Y2CdSe4 [Fd-3m], at a pressure of 1 GPa by LDA => reciprocal of the direction-averaged inverse hole effective mass 0.286 m₀
SnSSe [C2/m], +1% [010] uniaxial strain by PET-OMAD-S+D3(BJ) (machine-learned potential) => cell volume per atom 22.5 Å³/atom
Ga4AsSb3 [Amm2] by PBE => length of lattice vector a 4.319 angstrom, cell parameter along the b axis 8.635 angstrom, c 12.21 angstrom, density 5.245 g/cm^3, nearest-neighbor distance averaged over all atoms 2.598 angstrom
YScSi2O7 [C2] by PBEsol => length of lattice vector a 6.694 angstrom, cell parameter along the b axis 8.669 angstrom, c 4.703 angstrom, density 3.753 g/cm^3, nearest-neighbor distance averaged over all atoms 1.736 angstrom, β angle of the conventional unit cell 101.6 degrees
GeSi3 [R3m], (0001)-plane biaxial strain: -3% by PBEsol => cell volume per atom 20.1 Å³/atom
LaB6 [Pm-3m], at a pressure of 2 GPa by r²SCAN => lowest Γ-point phonon frequency excluding acoustic modes (imaginary reported as negative) 195.7 cm-1
wurtzite CdS [P63mc], (0001)-plane biaxial strain: +1% by LDA => strain energy per atom 1.554 meV/atom, mean biaxial stress (tension positive) 1.054 GPa
Sc2In3AlN6 [Pm], +2% uniaxial strain along [100] by HSE06 => calculated bandgap energy 2.74 eV
HfTiN2 [P-6m2] by PBEsol => E_f -1.85 eV atom⁻¹
Ga2Al2P3As [Pm], +3.6% [100] uniaxial strain by PBE0@PBE => calculated bandgap energy 2.41 eV
LiBiO3 [R-3c] by PBEsol => calculated Eg (direct) 0.791 eV; vs experiment: LiBiO3 (Pccn): optical gap 1.63 eV (diffuse reflectance)
WMoO6, two-dimensional (2D) nanosheet, +1.6% in-plane biaxial strain by HSE06@PBE => calculated bandgap energy 3.32 eV
Cu3In4Sn [P4mm] by rev-vdW-DF2 (remark: doubtful: it includes the strain energy of another functional's geometry) => E_f 0.15 eV atom⁻¹
ZnO [P42/mnm] by HSE06@PBE => calculated bandgap energy 2.63 eV; vs experiment: ZnO (hexagonal): band gap 3.3 eV (298 K, direct, approximate)
PbMgSSe [Pmm2] by WC => E_f -0.89 eV atom⁻¹
GaAl2N3 [Cm], under biaxial strain of +1.5% in the (010) plane, other dimensions fixed by PBEsol => calculated Eg (direct) 3.074 eV; vs experiment: GaAl2N3 (alloy, P63mc): band gap 4.87 eV (film, optical transmittance and reflectance)
In2AlGaO6 [R3], under biaxial strain of +2.4% in the (0001) plane, other dimensions fixed by PET-OMAD-S+D3(BJ) (machine-learned potential) => strain energy per atom 18.77 meV/atom, mean biaxial stress (tension positive) 11.06 GPa
CdCoMn4O8 [F-43m] by r²SCAN => net spin moment 0.93 μ_B/atom
BeHg3Zn2Se6 [Cm] by PET-MAD-S 1.6+D3(BJ) (machine-learned potential) => E_f -0.50 eV atom⁻¹
VWS2Se2, two-dimensional (2D) nanosheet by PBEsol => nearest-neighbor distance averaged over all atoms 2.392 angstrom, vertical height h between the lowest and highest atoms 3.198 angstrom, length of lattice vector a 3.200 angstrom, cell parameter along the b axis 5.549 angstrom, mean distance between the tungsten site and the 6 closest atoms 2.460 angstrom
K4SbTaO6 [P3] by HSEsol => calculated bandgap energy 4.08 eV
CoSe [P63/mmc], at 3 GPa by r²SCAN => D(E) averaged from about 0.2 eV below to about 0.2 eV above EF 0.763 states/eV per atom, Fermi velocity averaged over the Fermi surface 3.556 10⁵ m/s
CuTaO3 [R-3c] by PBE => Debye temperature (elastic) 402.4 K
InGaAlAs3 [Cm] by r²SCAN => length of lattice vector a 13.63 angstrom, cell parameter along the b axis 4.104 angstrom, c 5.824 angstrom, density 4.919 g/cm^3, nearest-neighbor distance averaged over all atoms 2.481 angstrom, β angle of the conventional unit cell 115.3 degrees